Simulation summary

Within DFT (r2SCAN), Ti<sub>2</sub>CrSi<sub>2</sub> in #127 is found to have a mean atomic volume of 14.0 Å³/atom.

Within DFT (r2SCAN), the (100) surface of MnCo<sub>5</sub>Ga<sub>2</sub> in #139 (thickness t = 8.0 Å) is found to have a density of electronic states g(E) within roughly 0.2 eV on either side of the Fermi level of 0.706 states/eV per atom, a spin polarization near E<sub>F</sub> of -42.86 % and a maximum site-projected spin moment of 3.802 Bohr magnetons.

Within DFT-PBEsol, Fe substituting for Co (next to 6 Co and 6 Cu) in Co4NiCu3 in R-3m (1 in 16) is found to have a lattice parameter a of 4.957 Å, a c-axis lattice parameter of 12.13 Å, a doped-site bond distance d<sub>avg</sub>, averaged over the 12 nearest neighbours of 2.484 Å and a volume change per atom of 0.197 %.

The (010) surface of ordered Sn<sub>0.25</sub>Si<sub>0.75</sub> in #44 (H-capped slab of thickness 19.8 Å) was studied in hybrid DFT (HSE06), where its nucleus-to-nucleus film thickness excluding hydrogen atoms equals 17.50 Å and its shortest distance between non-H atoms equals 2.361 Å.

The Mo<sub>Zr</sub>[0] defect in Zr<sub>2</sub>MoAu in #123 (32-atom supercell, referenced to the pure elements) was studied in PET-OMAD-S (machine-learned potential), where its formation energy E<sub>f</sub> equals 1.05 eV.

Within hybrid DFT (HSE06), the (11-20) surface of CaCoNi<sub>2</sub>Ga<sub>4</sub> in #166 (thickness t = 4.0 Å) is found to have a calculated band-gap energy of 0.00 eV.

Within hybrid DFT (HSE06), Si substituting for Al (site 2 of 2) in NbPt12Al3 in P4/mmm (1 in 6) is found to have a density of electronic states g(E) within roughly 0.4 eV on either side of the Fermi level of 0.330 states/eV per atom.

Within hybrid DFT (HSE06), the Zr<sub>Au</sub> defect in auricupride (AuCu<sub>3</sub>) (1/8 substitution) is found to have a ΔE<sub>sub</sub> of 0.59 eV.

Within DFT-PBEsol, RhPt<sub>5</sub> in #123 is found to have a density of electronic states g(E) within roughly 0.4 eV on either side of the Fermi level of 1.509 states/eV per atom.

Within DFT (r2SCAN), Ruddlesden–Popper Sr<sub>3</sub>V<sub>2</sub>O<sub>7</sub> is found to have a calculated band-gap energy of 0.00 eV.

I substituting for Te in TiCu3Te3Se in R3m (1 in 12) was studied in DFT-PBEsol, where its density of electronic states g(E) within roughly 0.4 eV on either side of the Fermi level equals 0.564 states/eV per atom.

A neutral Hf-on-Zr antisite in HfZr2V2N5 in R-3m (40-atom cell, from the pure elements) was studied in DFT (r2SCAN) (remark: doubtful: the cells may be in different spin or electronic states, so their differences needn't come from the stated change), where its formation energy E<sub>f</sub> equals -1.88 eV.

Within PET-OMAD-S (machine-learned potential), the (001) surface of WIr<sub>3</sub> in #59 (thickness t = 9.6 Å) is found to have a surface energy γ of 2.90 J/m².

TiAl<sub>2</sub> in #12 was studied in vdW-DF-C09, where its density of electronic states g(E) within roughly 0.4 eV on either side of the Fermi level equals 0.480 states/eV per atom.

In the lab, undoped Ca2MgSi2O7 (P-421m) shows an optical gap of 7.0 eV (roughly, between 10 K and room temperature, from the excitation spectra of Eu²⁺). Within hybrid DFT (HSE06), Au substituting for Mg in Ca2MgSi2O7 in P-421m (1 in 4) is found to have a calculated largest gap near E<sub>F</sub> of 3.017 eV, a calculated HOMO-LUMO gap of 1.950 eV, a net spin magnetic moment per cell of 1 Bohr magnetons and a maximum site-projected spin moment of 0.411 Bohr magnetons.

Ag substituting for Tl (site 2 of 2) in AuTlSb in Pna21 (1 in 8) was studied in r2SCAN+SOC, where its density of electronic states g(E) within roughly 0.4 eV on either side of the Fermi level equals 0.311 states/eV per atom.

A two-dimensional (2D) nanosheet of TiSnSe<sub>4</sub> in #13 (1L) was studied in MGGAC, where its ionisation energy equals 6.52 eV.

The (0001) surface of Ag<sub>3</sub>Te in #194 (thickness t = 7.1 Å) was studied in r2SCAN+SOC, where its surface energy γ equals 0.60 J/m².

The Mn<sub>S</sub>[0] defect in manganese(II) fluorosulfate in #147 (supercell size: 33 atoms) was studied in DFT (LDA), where its net spin magnetic moment per cell equals 16 Bohr magnetons and its maximum site-projected spin moment equals 4.513 Bohr magnetons.

Within DFT (r2SCAN), the Lu<sub>Ca</sub> defect in CaTi<sub>2</sub>O<sub>4</sub> in #63 (1/6 substitution) is found to have a ΔE<sub>sub</sub> of 0.15 eV.

Within DFT-PBEsol, the (010) surface of Mg<sub>2</sub>GaGe in #11 (thickness t = 6.0 Å) is found to have a surface energy γ of 0.83 J/m².

Within hybrid DFT (HSE06), the (11-20) surface of CoCuAl<sub>3</sub> in #160 (thickness t = 5.5 Å) (remark: doubtful: it includes the strain energy of another functional's geometry) is found to have a surface energy γ of 1.17 J/m².

Substitutional Te on the I site (site 2 of 2) in YNaK2I6 in R3 (site fraction 1/18) was studied in ωB97X, where its calculated HOMO-LUMO gap equals 5.782 eV, its net spin magnetic moment per cell equals 1 Bohr magnetons and its maximum site-projected spin moment equals 0.581 Bohr magnetons.

The Sb<sub>Mg</sub> defect in Mg<sub>2</sub>PN<sub>3</sub> in #36 (with 6.25% antimony) was studied in DFT (r2SCAN), where its net spin magnetic moment per cell equals 1 Bohr magnetons and its maximum site-projected spin moment equals 0.177 Bohr magnetons.

Within DFT-PBEsol, a vanadium substitutional on copper in L10 AuCu in #123 (1/16 substitution) is found to have a ΔE<sub>sub</sub> of 0.57 eV.

The (010) surface of Ba2BiSbO6 in C2/m (9.0 Å film) was studied in BEEF-vdW (remark: doubtful: it includes the strain energy of another functional's geometry), where its surface energy γ equals 1.00 J/m².

The (010) surface of Sc<sub>2</sub>Ge<sub>2</sub>Te<sub>5</sub> in #8 (thickness t = 8.8 Å) was studied in DFT-PBEsol, where its ionisation energy equals 4.78 eV.

Within rVV10, a two-dimensional (2D) nanosheet of 14H polytype of lead(II) iodide (4L) is found to have an electron affinity (EA) of 4.16 eV.

The v<sub>Ga</sub>[0] defect (site 2 of 3) in ordered In<sub>0.2</sub>Ga<sub>0.6</sub>Al<sub>0.2</sub>Sb in #8 (supercell size: 30 atoms) was studied in DFT-PBEsol, where its mean radial displacement of the defect's first coordination shell (positive outward) equals -0.341 Å and its maximum host-atom displacement equals 0.365 Å.

The (10-11) surface of V<sub>5</sub>Co<sub>8</sub> in #166 (thickness t = 11.8 Å) was studied in DFT-PBEsol (remark: doubtful), where its work function Φ equals 4.57 eV.

Within hybrid DFT (HSE06), the Cs<sub>i</sub>[0] defect in CsMg<sub>4</sub>SbBi<sub>2</sub> in #123 (supercell size: 32 atoms) is found to have a calculated largest gap near E<sub>F</sub> of 0.638 eV and a calculated HOMO-LUMO gap of 0.000 eV.

Within WC, Sc<sub>5</sub>Ti<sub>3</sub>N<sub>8</sub> in #166 is found to have a density of electronic states g(E) within roughly 0.4 eV on either side of the Fermi level of 0.267 states/eV per atom.